Calculated properties

crystal & symmetry & system & method & volume per atom [Å³ per atom] & observed \\
\hline
Cs$_{6}$ZnSnSe$_{6}$ & No. 8 & - & PET-OMat-S+D3(BJ) (machine-learned potential) & 40.3 & - \\
hafnium & No. 229 & at a pressure of 2 GPa & DFT (r2SCAN) & 21.6 & Hf (P63/mmc) at ambient pressure: volume 22.35 Å³/atom (diffraction) \\
potassium hexahydridoplatinate & No. 225 & - & PET-MAD-S 1.6 (machine-learned potential) & 14.8 & - \\
Sr6VMn3O14 & Amm2 & - & PBE+U & 12.8 & - \\
RuCo$_{3}$Si$_{4}$ & No. 146 & uniaxially strained by -1.5% along [1$\bar{1}$00] & DFT (PBEsol) & 11.2 & - \\
WMo2 & P-3m1 & - & EAM (force field) & 15.8 & - \\
ReIrCu$_{2}$N$_{6}$ & No. 148 & at a pressure of 8 GPa & DFT (LDA) & 9.6 & - \\
Hf2Au & I4/mmm & - & DFT (PBEsol) & 19.7 & volume 20.19 Å³/atom (diffraction) \\
In$_{6}$AlGaS$_{8}$ & No. 38 & ε$_{biax}$ = -2.4% in the (010) plane & DFT (r2SCAN) & 25.3 & - \\
TaTiSi$_{2}$ & No. 166 & - & MACE-MPA-0 (machine-learned potential) & 16.3 & - \\
Bi$_{2}$TeI & No. 166 & ε$_{biax}$ = +0.75% in the (0001) plane & CHGNet 0.3.0+D3(BJ) (machine-learned potential) & 35.9 & - \\
ZrSiC2 & P63mc & - & DFT (PBE) & 13.5 & - \\